Computed values

Crystal	Space group	Case	Functional	Result	experiment
InS	Pnnm, orthorhombic	+0.5% uniaxial strain along [001]	WC	calculated smallest direct gap 1.710 eV	unstrained InS (orthorhombic, Pnnm): smallest direct gap 2.58 eV (single crystal, 10 K, optical absorption)
C10H8N2S2	P21/c	at 1 GPa	HSE06+D3	calculated smallest direct gap 3.893 eV; hole mass (harmonic mean over directions) 1.152 m_e	-
SbAs₃Se₆	P2₁/m, monoclinic	+0.8% uniaxial strain along [100]	MN15	calculated smallest direct gap 2.506 eV	-
PdTeO3	P21/m	-1% biaxial strain in the (001) plane	GW (G0W0@r2SCAN)	calculated smallest direct gap 1.975 eV; median energy of the optical transitions 6.607 eV	-
TlInCl₆	C2, monoclinic	-	mBEEF	calculated smallest direct gap 3.035 eV	-
C18H24N2O4	P-1	at 1 GPa	PBEsol+D3(BJ)	calculated smallest direct gap 1.071 eV	-
Cu2SiS2Te	Imm2	on the lattice of Cu2GeS2Te	GW (G0W0@HSE06)	calculated smallest direct gap 1.739 eV	-
Sc2Hf2O7	Fd-3m	-	mBJ	calculated smallest direct gap 4.025 eV	-